Pu(IO3)4 (P42/n): calculated and measured properties

Volume
- calculated, r2SCAN+rVV10: 14.78 Å³/atom
- measured: 15.14 Å³/atom (193 K, diffraction)